Simulation summary

Zn₂MoO₄(TeO₃) (P2₁, monoclinic) by SCAN → volume per atom 14.0 A^3/atom [experimental value: volume = 14.14 Å³/atom (293 K, diffraction)]
Sr2CaWO6 (P21/c), on the r2SCAN structure by G₀W₀@PBE → calculated Eg^dir 5.08 eV [experimental value: optical gap = 3.6 eV (at room temperature, from the onset of optical absorption)]